First-principles data

When Zr7C3N4 (C2/m) is calculated with PBEsol, the density of states within about 0.4 eV of the Fermi level is 0.268 states/eV per atom.

Experiment gives SrSeO3 (P21/m) a volume of 15.29 Å³/atom (295 K, diffraction). When SrSeO₃ (P2₁/m) is calculated with r2SCAN+rVV10, the volume is 15.0 Å³ per atom.

When VMoSe₂ (P3̄m1) is calculated with PBEsol (remark: doubtful), the density of states within about 0.2 eV of the Fermi level is 0.932 states/eV per atom and the mean Fermi velocity is 3.693 10⁵ m/s.

We ran PBEsol on cubic SrHfO₃ (Pm3̄m) (remark: doubtful) and found that its lowest optical phonon at the zone centre (negative if imaginary) is -33.20 cm⁻¹.